Calculated properties

tetragonal MnCaSi (#129) | DFT-PBEsol | lattice constant a: 3.898 Å | lattice constant c: 7.544 Å | density: 3.567 g/cm³ | mean distance to the nearest neighbour: 2.568 Å; vs observed: a = 4.172, c = 7.121 Å (powder, neutron diffraction at low temperature)